Simulation summary

At the PBEsol level, the (010) surface of monoclinic Ge$_{5}$S$_{2}$Se$_{2}$Te [Cm] (5.9 Å thin film) shows an E$_{vac}$ − E$_{CBM}$ of 4.24 eV.

At the LDA level, the (10-10) surface of wurtzite LiBr [P63mc] (10.7 Å film) shows an E$_{vac}$ − E$_{CBM}$ of 2.79 eV.

At the HISS level, the (100) surface of high-pressure UO$_{3}$ (5.2 Å thin film) shows an E$_{vac}$ − E$_{CBM}$ of 4.32 eV.

At the rev-vdW-DF2 level, a sheet of HfZr2TiS8 [P2] (2 layers) shows an E$_{vac}$ − E$_{CBM}$ of 5.73 eV.

According to TM, the (11$\bar{2}$0) surface of hexagonal ScLuO$_{3}$ [P6$_{3}$/mmc] (5.3 Å thin film) has an E$_{vac}$ − E$_{CBM}$ of 2.27 eV.

According to HSE06, the (110) surface of orthorhombic CdCu$_{2}$SiS$_{2}$Se$_{2}$ [Fmm2] (5.5 Å thin film) has an E$_{vac}$ − E$_{CBM}$ of 4.04 eV.

According to r2SCAN, the (010) surface of monoclinic Zn$_{3}$MgSSe$_{3}$ [Cm] (8.0 Å thin film) has an E$_{vac}$ − E$_{CBM}$ of 3.35 eV.

At the HSE06 level, the (10$\bar{1}$0) surface of cubic YPo [Fm$\bar{3}$m] (5.1 Å thin film) shows an E$_{vac}$ − E$_{CBM}$ of 3.08 eV.

According to LAK, a two-dimensional (2D) nanosheet of monoclinic BiSeI [P2$_{1}$/m] (layer count 1) has an E$_{vac}$ − E$_{CBM}$ of 4.24 eV. As measured, BiSeI (Pnma) has an electron affinity of 4.1 eV (film, UPS ionisation energy minus the measured optical gap).

According to r2SCAN, the (11$\bar{2}$0) surface of O3-CoNaO$_{2}$ (8.7 Å thin film) (remark: doubtful: the run may have ended in a false, metastable or unconverged electronic or spin state) has an E$_{vac}$ − E$_{CBM}$ of 3.83 eV.

At the HSE06 level, the (11$\bar{2}$0) surface of rhombohedral Al$_{3}$GaInSb$_{5}$ [R3m] (8.8 Å thin film) shows an E$_{vac}$ − E$_{CBM}$ of 3.85 eV.

At the optB88-vdW level, a two-dimensional (2D) nanosheet of monoclinic BiBr$_{3}$ [P2$_{1}$/c] (layer count 1) shows an E$_{vac}$ − E$_{CBM}$ of 4.55 eV.

At the MS-PBEl level, the (100) surface of orthorhombic Mg$_{3}$S$_{2}$Se [Immm] (9.3 Å thin film) shows an E$_{vac}$ − E$_{CBM}$ of 3.20 eV.

According to LDA, the (11$\bar{2}$0) surface of rhombohedral HgNaF$_{3}$ [R3c] (5.9 Å thin film) has an E$_{vac}$ − E$_{CBM}$ of 5.21 eV.

At the r2SCAN level, the (100) surface of tetragonal TlCs$_{2}$Cl$_{5}$ [I4mm] (15.4 Å thin film) shows an E$_{vac}$ − E$_{CBM}$ of 4.83 eV.

According to r2SCAN, the (001) surface of NaReO4 [I41/a] (8.7 Å film) has an E$_{vac}$ − E$_{CBM}$ of 4.57 eV.

According to HSE06, the (010) surface of monoclinic VNbO$_{5}$ [P2$_{1}$/m] (9.2 Å thin film) has an E$_{vac}$ − E$_{CBM}$ of 4.56 eV.

At the HSE06 level, substitutional Cd on the Ga site (Cd$_{Ga}$) (next to 1 In, 1 S and 2 Se) in a sheet of GaIn$_{3}$Se$_{3}$S (1/4 substitution) (remark: doubtful) shows an E$_{vac}$ − E$_{CBM}$ of 5.44 eV.

At the HSE12s level, a two-dimensional (2D) nanosheet of 4H-CdBr$_{2}$ (2-layer-thick film) shows an E$_{vac}$ − E$_{CBM}$ of 3.76 eV.

According to PBEsol, the (001) surface of orthorhombic LaLiGe$_{2}$ [Pnma] (5.4 Å thin film) has an E$_{vac}$ − E$_{CBM}$ of 3.17 eV.

According to HSE06, the (10$\bar{1}$0) surface of rhombohedral RbBS$_{2}$ [R$\bar{3}$c] (7.6 Å thin film) has an E$_{vac}$ − E$_{CBM}$ of 1.53 eV.

According to LDA, the (11-20) surface of BaTlAs [P3m1] (9.2 Å film) has an E$_{vac}$ − E$_{CBM}$ of 3.06 eV.

At the r2SCAN level, the (001) surface of orthorhombic La$_{2}$Sr$_{2}$O$_{5}$ [Cmce] (13.6 Å thin film) shows an E$_{vac}$ − E$_{CBM}$ of 1.01 eV.

At the r2SCAN level, the (101) surface of Cu2ZnBr4 [I-42m] (10.0 Å film) shows an E$_{vac}$ − E$_{CBM}$ of 3.51 eV.

At the r²SCAN+D3(BJ)-ATM level, the (100) surface of orthorhombic B$_{2}$NP [Pmn2$_{1}$] (4.3 Å thin film) shows an E$_{vac}$ − E$_{CBM}$ of 4.99 eV.

According to LDA, the (010) surface of rhombohedral SnGeSeTe [R3m] (8.3 Å thin film) has an E$_{vac}$ − E$_{CBM}$ of 4.33 eV.

At the r2SCAN level, the (010) surface of monoclinic TaLaCa$_{2}$O$_{6}$ [C2/m] (5.9 Å thin film) shows an E$_{vac}$ − E$_{CBM}$ of 2.14 eV.

At the HISS+SOC level, a neutral Te-on-W antisite (12-fold site) in a sheet of WSTe (36-atom cell) shows an E$_{vac}$ − E$_{CBM}$ of 4.47 eV.

According to HISS, a thin film exposing the (001) face of PbF$_{3}$ (≈9-Å-thick layer) has an E$_{vac}$ − E$_{CBM}$ of 5.49 eV.

According to PBEsol, the (110) surface of wolframite-type MoMgO$_{4}$ [P2/c] (7.2 Å thin film) has an E$_{vac}$ − E$_{CBM}$ of 4.46 eV.

At the HSE12 level, the (110) surface of GaAlBi2 [I-42d] (4.5 Å film) shows an E$_{vac}$ − E$_{CBM}$ of 3.42 eV.

At the HISS level, a two-dimensional (2D) nanosheet of monoclinic Ga$_{4}$In$_{2}$Te$_{5}$Se [Cm] (layer count 1) (remark: doubtful) shows an E$_{vac}$ − E$_{CBM}$ of 3.35 eV.